Simulation summary

orthorhombic AuAs (Cmcm, No. 63)
functional: PBEsol
cell volume per atom: 21.2 Å³ per atom

rhombohedral Cu<sub>3</sub>Pt<sub>2</sub> (R-3m, No. 166)
functional: HSE06
bulk modulus B<sub>0</sub>: 188 GPa

orthorhombic Rh<sub>2</sub>Ru (Immm, No. 71)
functional: WC
calculated bandgap: 0.00 eV

ZnGeO3 (Amm2)
functional: PET-OMat-S+D3(BJ) (machine-learned potential)
cell volume per atom: 14.5 Å³ per atom

tetragonal GeSi<sub>7</sub> (P-4m2, No. 115), -1.5% [001] uniaxial strain
functional: WC
cell volume per atom: 20.3 Å³ per atom

orthorhombic Mg<sub>3</sub>Se<sub>2</sub>Te (Imm2, No. 44)
functional: HSE06
calculated bandgap: 2.92 eV

tetragonal Ti<sub>2</sub>BiNaO<sub>6</sub> (P4mm, No. 99)
functional: CAM-B3LYP+SOC
calculated bandgap: 6.74 eV
measured: Ti2BiNaO6 (alloy, R3c): band gap = 3.26 eV (diffuse reflectance)

orthorhombic Mg<sub>3</sub>Rb<sub>2</sub>GeP<sub>4</sub> (C222, No. 21)
functional: EV93
average high-frequency dielectric constant: 5.757
static refractive index n(0) averaged over directions: 2.399

In3AlP2As2 (Amm2)
functional: r2SCAN
remark: without LO-TO splitting
maximum zone-center phonon frequency (no LO-TO splitting): 361 1/cm

tetragonal Ru<sub>5</sub>TiSi<sub>4</sub> (P4/mmm, No. 123)
functional: MACE-MPA-0 (machine-learned potential)
cell volume per atom: 12.9 Å³ per atom

tetragonal Ti<sub>5</sub>Rh<sub>4</sub>Co (P4/mmm, No. 123)
functional: PET-OMat-S (machine-learned potential)
cell volume per atom: 14.6 Å³ per atom

trigonal Mg<sub>3</sub>HgSe<sub>3</sub>Te (P3m1, No. 156), (11-20) biaxial strain, ε = -2.4%
functional: r²SCAN+D3(BJ)-ATM
cell volume per atom: 27.6 Å³ per atom

tetragonal Al<sub>7</sub>Rh (P4/mmm, No. 123)
functional: PET-OMat-S (machine-learned potential)
cell volume per atom: 15.5 Å³ per atom

orthorhombic Al<sub>4</sub>InN<sub>5</sub> (Imm2, No. 44)
functional: r2SCAN
effective mass of electrons: 0.31 m_0

triclinic GaBr<sub>2</sub>I (P-1, No. 2)
functional: BEEF-vdW
remark: without LO-TO splitting
maximum zone-center phonon frequency (no LO-TO splitting): 300 1/cm

monoclinic SnPbSSe (C2/m, No. 12)
functional: TASK
calculated minimum vertical band gap: 0.671 eV

WC-type MoC, under biaxial strain of +2% in the (0001) plane, other dimensions fixed
functional: r2SCAN
remark: without LO-TO splitting
maximum zone-center phonon frequency (no LO-TO splitting): 570 1/cm

orthorhombic NaHSe (Ama2, No. 40)
functional: PBEsol
lattice constant a: 7.647 angstrom
unit-cell parameter b: 6.439 angstrom
lattice constant c: 6.037 angstrom
mass per unit volume: 2.301 g/cm3
avg. NN distance r<sub>NN</sub>: 1.964 angstrom

trigonal Zn<sub>2</sub>MgN<sub>2</sub> (P-3m1, No. 164), (0001) biaxial strain, ε = +2%
functional: r2SCAN
calculated minimum vertical band gap: 0.713 eV

orthorhombic Ni<sub>2</sub>Te (Cmcm, No. 63), (010) biaxial strain, ε = +1%
functional: rMS-RPBEl
calculated bandgap: 0.00 eV

orthorhombic HRhS<sub>2</sub> (Pmn2<sub>1</sub>, No. 31)
functional: HSE06+D3(BJ)
calculated minimum vertical band gap: 1.649 eV

alpha-Sn (Fd-3m), -0.5% biaxial strain in the (110) plane
functional: HSE06
cell volume per atom: 35.0 Å³ per atom
measured: unstrained Sn (Fd-3m): volume = 34.19 Å³/atom (diffraction)

orthorhombic LiNaK<sub>2</sub>SSe (Pmm2, No. 25), (100) biaxial strain, ε = -0.5%
functional: r2SCAN
largest K–ligand distance in the first coordination shell: 3.482 angstrom
lattice strain perpendicular to the (100) planes: 0.301 %

triclinic Bi<sub>2</sub>Ca<sub>2</sub>O<sub>7</sub> (P-1, No. 2)
functional: PET-OMat-S (machine-learned potential)
bulk modulus B<sub>0</sub>: 63 GPa

cubic BiCo<sub>4</sub>In<sub>4</sub>Sb<sub>3</sub> (P-43m, No. 215), -1% [110] uniaxial strain
functional: PET-OMat-S (machine-learned potential)
strain-induced change in total energy: 0.584 meV per atom
longitudinal stress in uniaxial tension (+) or compression (−): -0.890 GPa

tetragonal PtPd<sub>2</sub>V (P4/mmm, No. 123)
functional: LDA
remark: without LO-TO splitting
maximum zone-center phonon frequency (no LO-TO splitting): 231 1/cm

rhombohedral TiLa<sub>2</sub>CaO<sub>6</sub> (R3, No. 146)
functional: PBEsol
mass per unit volume: 5.699 g/cm3
avg. NN distance r<sub>NN</sub>: 2.071 angstrom
lattice constant a: 5.783 angstrom
lattice constant c: 13.94 angstrom
Ti-site bond length averaged over the 6 nearest neighbours: 1.971 angstrom

cubic Ga<sub>3</sub>Ca<sub>4</sub>LiN<sub>6</sub> (Im-3m, No. 229)
functional: PBEsol
remark: without LO-TO splitting
maximum zone-center phonon frequency (no LO-TO splitting): 946 1/cm

monoclinic Al<sub>3</sub>In<sub>5</sub>P<sub>8</sub> (Cm, No. 8)
functional: PBEsol
formation energy: -0.34 eV per atom

cubic RhW<sub>2</sub> (Fd-3m, No. 227)
functional: PBEsol
Voigt-Reuss-Hill Poisson ratio ν<sub>VRH</sub>: 0.358
polycrystalline longitudinal elastic wave velocity v<sub>l</sub>: 4.776 km s⁻¹
polycrystalline transverse sound velocity: 2.243 km s⁻¹
Debye temperature from elastic constants: 299.3 K

triclinic Al<sub>4</sub>S<sub>2</sub>Te<sub>3</sub>Se (P1, No. 1)
functional: r2SCAN
effective mass of electrons: 0.39 m_0

InGaSb2 (C222)
functional: MACE-MPA-0 (machine-learned potential)
bulk modulus B<sub>0</sub>: 47 GPa